Simulation summary

* trigonal ordered Hg₀.₅Mg₀.₅Se₀.₅Te₀.₅ (P3m1, no. 156): DFT (PBEsol) volume 30.8 A^3/atom
* tetragonal WCo₆ (I4/mmm, no. 139): PET-OMat-S (machine-learned potential) formation energy per atom 0.09 eV atom⁻¹
* rhombohedral MgCd₂Zn₄Te₇ (R3m, no. 160), +1.5% (0001) biaxial strain, out-of-plane dimension fixed: DFT (PBEsol) calculated VBM–CBM gap 0.77 eV
* rhombohedral COTe (R3m, no. 160): HSE06+D3 (remark: without LO-TO splitting) maximum zone-center phonon frequency (no LO-TO splitting) 2035 cm⁻¹
* tetragonal CrPt₆Pb (P4/mmm, no. 123): PBEsol+SOC electronic density of states near the Fermi level (within about 0.2 eV) 1.002 states/eV per atom, maximum local spin moment 2.634 Bohr magnetons, largest orbital moment magnitude on any atom 0.197 Bohr magnetons
* rhombohedral SrZnGe₂O₆ (R3̄, no. 148): SOGGA me* 0.36 m0
* tetragonal Hg₂SnS₂Te (I4/mmm, no. 139), P = 3 GPa: r2SCAN meta-GGA volume 23.9 A^3/atom
* Ti2GaN (P63/mmc): HISS+SOC calculated VBM–CBM gap 0.00 eV
* trigonal Sn₃S₃Se₂Te (P3m1, no. 156), (0001)-plane biaxial strain: -0.8%: r2SCAN+D3(BJ) volume 25.3 A^3/atom
* trigonal ordered MgS₀.₁₂₅Se₀.₈₇₅ (P3m1, no. 156), (0001)-plane biaxial strain: -1.5%: HSE06 hybrid DFT cell parameter a 4.133 angstrom, cell parameter along the c axis 27.41 angstrom, calculated density 3.192 g/cm^3, nearest-neighbor distance averaged over all atoms 2.530 angstrom, distance from magnesium to the closest atom in its first coordination shell 2.443 angstrom, maximum first-shell bond length around magnesium 2.574 angstrom
* monoclinic PS₂ (C2, no. 5): r2SCAN+D3(BJ) volume 22.9 A^3/atom
* orthorhombic Zr₂Si (dizirconium silicide) (Pnma, no. 62): r2SCAN meta-GGA cell parameter a 7.107 angstrom, b-axis lattice constant 3.887 angstrom, cell parameter along the c axis 8.619 angstrom, calculated density 5.874 g/cm^3, nearest-neighbor distance averaged over all atoms 2.754 angstrom, distance from zirconium to the closest atom in its first coordination shell 2.718 angstrom [measured: Zr2Si (I4/mcm): density = 5.99 g/cm³]
* AgAlIBr3 (P1): PET-MAD-S 1.6 (machine-learned potential) volume 35.4 A^3/atom
* HgZr2Mo (P4/mmm): PET-OMat-S (machine-learned potential) (remark: without LO-TO splitting) maximum zone-center phonon frequency (no LO-TO splitting) 204 cm⁻¹
* orthorhombic ordered Hf₂In₀.₅Ga₀.₅ (Cmmm, no. 65), -1.2% uniaxial deformation along [010]: DFT (PBEsol) calculated VBM–CBM gap 0.00 eV
* cubic ordered MnRu₂Sb₀.₂₅As₀.₇₅ (Pm3̄m, no. 221), -0.75% uniaxial deformation along [001]: DFT (PBEsol) magnetic moment per atom 0.99 Bohr magnetons per atom
* MnRuSi (Cm): DFT (PBEsol) mean bond length between the Ru site and its 8 nearest neighbours 2.499 angstrom
* rhombohedral MgCd₂Sn₂S₅ (R3̄m, no. 166): r2SCAN meta-GGA compression modulus 71 GPa
* orthorhombic Hf₂Ti₂Mn₃Ir (Pmmm, no. 47), +1.6% (100) biaxial strain, out-of-plane dimension fixed: MACE-MPA-0 (machine-learned potential) E_strain 8.241 meV per atom, average in-plane normal stress (+ tensile, − compressive) 5.218 GPa
* orthorhombic Hf₂TiMo₉ (Immm, no. 71): DFT (PBEsol) calculated VBM–CBM gap 0.00 eV
* rhombohedral CrCoF₆ (R3̄, no. 148): DFT (PBEsol) single-crystal elastic constant C13 34.10 GPa, single-crystal elastic constant C33 115.8 GPa, single-crystal elastic constant C44 59.42 GPa, maximum local spin moment 2.838 Bohr magnetons, ν_VRH 0.114, polycrystalline longitudinal sound velocity 4.754 km s⁻¹
* monoclinic Zn₂Sn₂GeO₈ (C2/m, no. 12): r2SCAN meta-GGA formation energy per atom -1.68 eV atom⁻¹
* orthorhombic Nb₃SnC (Cmcm, no. 63): r2SCAN meta-GGA cell parameter a 3.307 angstrom, b-axis lattice constant 11.44 angstrom, cell parameter along the c axis 8.623 angstrom, calculated density 8.337 g/cm^3, nearest-neighbor distance averaged over all atoms 2.330 angstrom
* orthorhombic HfNAt (Pmmn, no. 59): PET-MAD-S 1.6+D3(BJ) (machine-learned potential) (remark: without LO-TO splitting) maximum zone-center phonon frequency (no LO-TO splitting) 672 cm⁻¹
* rhombohedral AlB₄NP₄ (R3m, no. 160), P = 10 GPa: EV93 calculated VBM–CBM gap 0.00 eV
* BeK2F4 (I-42m): DFT (PBEsol) median photon energy hν for optical transitions 17.38 eV
* triclinic C₁₂H₁₀N₂Te₂ (P1, no. 1), P = 4.5 GPa: HSE06+D3(BJ) calculated VBM–CBM gap 2.05 eV
* tetragonal Sr₂Rh₄CuSb₃ (P4̄m2, no. 115): r2SCAN meta-GGA formation energy per atom -0.67 eV atom⁻¹
* rhombohedral NiGeO₃ (R32, no. 155): rigid-ion Morse (force field) compression modulus 209 GPa
* B2 scandium monoantimonide: rSCAN formation energy per atom -0.69 eV atom⁻¹ [measured: ScSb (Fm-3m): formation enthalpy = -224 kJ/mol (298 K, direct synthesis calorimetry)]
* HfZr2Pd4As4 (Pm): v2-sregTM calculated VBM–CBM gap 0.00 eV
* orthorhombic YTaN₂O (Ima2, no. 46): DFT-LDA (remark: doubtful: it includes the strain energy of another functional's geometry) relative energy E_rel (reference: Fmmm structure) -39.84 meV per atom